Calculated properties

1. BeCO₃ (R3c): r2SCAN+rVV10 magnetic moment per atom 0.00 μ_B/atom
2. Cs₄Fe₄O₇F₂ (P321): r2SCAN magnetic moment per atom 0.00 μ_B/atom
3. ZrMoP (P-62m): r2SCAN magnetic moment per atom 0.00 μ_B/atom
4. Au₂SiS₄ (P2/m): r2SCAN+rVV10 magnetic moment per atom 0.00 μ_B/atom
5. MnMo2N3 (P63/mcm): r2SCAN magnetic moment per atom 0.54 μ_B/atom
6. antiperovskite Mg₃BiN: r2SCAN magnetic moment per atom 0.00 μ_B/atom
7. InSiI₅ (P2/c): r2SCAN+rVV10 magnetic moment per atom 0.00 μ_B/atom
8. YBeC (P-6m2): r2SCAN magnetic moment per atom 0.00 μ_B/atom
9. Tl₄InO₂Br₃ (P-4m2): r2SCAN+rVV10 magnetic moment per atom 0.00 μ_B/atom
10. Mg₄Nb₂O₉ (P-3c1): r2SCAN magnetic moment per atom 0.00 μ_B/atom
11. Tl₂HgTe₂ (I-42d): r2SCAN+rVV10 magnetic moment per atom 0.00 μ_B/atom
12. Li₂NiFeO₄ (P2/m): HSE06 magnetic moment per atom 0.00 μ_B/atom
13. FeSbO₄ (I4₁md): PBE0 magnetic moment per atom 0.00 μ_B/atom
14. ThP₂ (Pnma): r2SCAN+rVV10 magnetic moment per atom 0.00 μ_B/atom
15. K₂ThO₃ (Immm): PBE magnetic moment per atom 0.00 μ_B/atom
16. TiH (Cccm): r2SCAN (remark: the magnetic order is undecided) magnetic moment per atom 0.07 μ_B/atom
17. CaCr₃O₄ (Pm-3n): r2SCAN magnetic moment per atom 0.00 μ_B/atom
18. U₂Ni₃Be (P6₃/mmc): r2SCAN magnetic moment per atom 0.00 μ_B/atom
19. Sb₂O₃ (P4₂/nmc): PBE magnetic moment per atom 0.00 μ_B/atom
20. Y6NiI10 (P-1): r2SCAN+rVV10 magnetic moment per atom 0.00 μ_B/atom
21. La3SmAl2 (Fmm2): r2SCAN (remark: 4f moments left out) magnetic moment per atom 0.00 μ_B/atom
22. CsLaTiO₄ (P2₁/m): HSE06 magnetic moment per atom 0.00 μ_B/atom
23. CsSbF₆ (Fm-3m): HSE06 magnetic moment per atom 0.00 μ_B/atom
24. CeTiSi (P4/nmm): PBE magnetic moment per atom 0.00 μ_B/atom
25. LiRh₂O₄ (Fd-3m): r2SCAN magnetic moment per atom 0.14 μ_B/atom
26. Tm2O3 (R-3c): r2SCAN (remark: 4f moments left out) magnetic moment per atom 0.00 μ_B/atom
27. Fe₃ZnN (R-3m): r2SCAN (remark: the magnetic order is undecided) magnetic moment per atom 0.00 μ_B/atom [measured: Fe3ZnN (Pm-3m): saturation moment per atom = 0.9576 μB (5 K, magnetometry)]
28. NpPd₂Ge₂ (P2₁/m): r2SCAN magnetic moment per atom 0.00 μ_B/atom
29. Cs2HfS3 (C2/m): PBE magnetic moment per atom 0.00 μ_B/atom
30. K2LiNiH6 (Fm-3m): PBE magnetic moment per atom 0.00 μ_B/atom
31. Ba₂CoOsO₆ (C2/m): r2SCAN (remark: the magnetic order is undecided) magnetic moment per atom 0.00 μ_B/atom
32. PrAuSb₂ (P4/nmm): r2SCAN+rVV10 (remark: 4f moments left out) magnetic moment per atom 0.00 μ_B/atom